When a nanosheet of scandium(III) selenide (bilayer, 0° twist, Se atop Se) is calculated with HSE06+D3, the unit cell dimension a is 3.859 Å, the average nearest-neighbor distance is 2.646 Å, the thickness between the outermost atoms is 16.17 Å and the interlayer separation d (center to center) is 9.948 Å.
We ran r2SCAN on MoPt2-type VPt2 in Immm and found that its unit cell dimension a is 2.720 Å, its b is 3.795 Å, its length of lattice vector c is 8.370 Å, its mass per unit volume is 16.95 g/cm^3, its average nearest-neighbor distance is 2.688 Å and its mean nearest-neighbour (NN) distance of platinum for a coordination number of 12 is 2.737 Å. Experimentally, VPt2 (Immm) has a = 2.724, b = 8.302 Å (X-ray powder diffraction, on the paper's own axes).
When Nb2Te2Se in C2/m is calculated with r2SCAN, the unit cell dimension a is 15.11 Å, the b is 3.535 Å, the length of lattice vector c is 10.43 Å, the mass per unit volume is 7.336 g/cm^3, the average nearest-neighbor distance is 2.699 Å and the conventional-cell β is 122.3 deg.
When LaYMgAl in P4mm is calculated with r2SCAN, the unit cell dimension a is 3.757 Å, the length of lattice vector c is 7.784 Å, the mass per unit volume is 4.218 g/cm^3, the average nearest-neighbor distance is 3.211 Å and the mean nearest-neighbour (NN) distance of aluminum for a coordination number of 13 is 3.413 Å.
We ran r2SCAN+D3(BJ) on a nanosheet of tantalum disulfide and found that its unit cell dimension a is 3.328 Å, its average nearest-neighbor distance is 2.470 Å and its thickness between the outermost atoms is 3.104 Å.
When Cs2AgCuTe2 (cesium silver copper telluride) in P-6m2 is calculated with HSE06, the unit cell dimension a is 4.705 Å, the length of lattice vector c is 11.34 Å, the mass per unit volume is 5.288 g/cm^3, the average nearest-neighbor distance is 3.116 Å and the mean nearest-neighbour (NN) distance of cesium for a coordination number of 12 is 3.927 Å.
When TiIr2 in C2/m is calculated with r2SCAN, the unit cell dimension a is 8.588 Å, the b is 3.896 Å, the length of lattice vector c is 5.409 Å, the mass per unit volume is 16.46 g/cm^3, the average nearest-neighbor distance is 2.676 Å and the conventional-cell β is 105.5 deg.
When ruthenium dinitride in Pnnm is calculated with r2SCAN, the unit cell dimension a is 4.065 Å, the b is 4.888 Å, the length of lattice vector c is 2.711 Å, the mass per unit volume is 7.959 g/cm^3, the average nearest-neighbor distance is 1.574 Å and the mean nearest-neighbour (NN) distance of ruthenium for a coordination number of 6 is 2.085 Å. In the lab, RuN2 (Pnnm) shows a = 4.073, b = 4.888, c = 2.707 Å (on the paper's own axes).
We ran HSE06 on LiAuSe (lithium gold selenide) in Cmcm and found that its unit cell dimension a is 4.756 Å, its b is 10.87 Å, its length of lattice vector c is 5.837 Å, its mass per unit volume is 6.227 g/cm^3, its average nearest-neighbor distance is 2.479 Å and its mean nearest-neighbour (NN) distance of selenium for a coordination number of 4 is 2.495 Å.
When IrGa in Pnma is calculated with r2SCAN, the unit cell dimension a is 6.134 Å, the b is 2.964 Å, the length of lattice vector c is 6.532 Å, the mass per unit volume is 14.65 g/cm^3, the average nearest-neighbor distance is 2.542 Å and the mean nearest-neighbour (NN) distance of gallium for a coordination number of 10 is 2.682 Å.
We ran r2SCAN on CoGaGe (cobalt gallium germanide) in Pnma and found that its unit cell dimension a is 7.769 Å, its b is 3.977 Å, its length of lattice vector c is 5.575 Å, its mass per unit volume is 7.761 g/cm^3, its average nearest-neighbor distance is 2.383 Å and its mean nearest-neighbour (NN) distance of gallium for a coordination number of 10 is 2.655 Å.
We ran r2SCAN on NiPdSi (nickel palladium silicide) in P4/nmm and found that its unit cell dimension a is 3.534 Å, its length of lattice vector c is 6.046 Å, its mass per unit volume is 8.496 g/cm^3, its average nearest-neighbor distance is 2.321 Å and its mean nearest-neighbour (NN) distance of palladium for a coordination number of 13 is 2.774 Å.
When CdPbP2 (cadmium lead phosphide) in I-42d is calculated with r2SCAN, the unit cell dimension a is 6.015 Å, the length of lattice vector c is 11.97 Å, the mass per unit volume is 5.852 g/cm^3, the average nearest-neighbor distance is 2.590 Å and the mean nearest-neighbour (NN) distance of phosphorus for a coordination number of 4 is 2.600 Å.
We ran r2SCAN on the V-Sn compound VSn in P6/mmm and found that its unit cell dimension a is 5.439 Å, its length of lattice vector c is 4.622 Å, its mass per unit volume is 7.136 g/cm^3, its average nearest-neighbor distance is 2.744 Å and its mean nearest-neighbour (NN) distance of tin for a coordination number of 6 is 2.769 Å.
When tantalum diselenide in R-3m is calculated with r2SCAN+D3(BJ), the unit cell dimension a is 3.481 Å, the length of lattice vector c is 38.11 Å, the mass per unit volume is 8.441 g/cm^3, the average nearest-neighbor distance is 2.590 Å and the mean nearest-neighbour (NN) distance of tantalum for a coordination number of 6 is 2.590 Å. In the lab, TaSe2 (α) shows a density of 8.6 g/cm³.
When MoRuCo in P63/mmc is calculated with r2SCAN, the unit cell dimension a is 4.154 Å, the length of lattice vector c is 5.229 Å, the mass per unit volume is 10.88 g/cm^3, the average nearest-neighbor distance is 2.470 Å and the mean nearest-neighbour (NN) distance of molybdenum for a coordination number of 11 is 2.619 Å.